formula	method	result	lab value
B1 KBr	HSE06	mean atomic volume 37.0 Å3/atom	volume = 35.94 Å³/atom (diffraction)
Fe₅Y₃O₁₂ garnet	PBE	unit-cell edge length a 12.414 angstrom	a = 12.38 Å (garnet, undoped)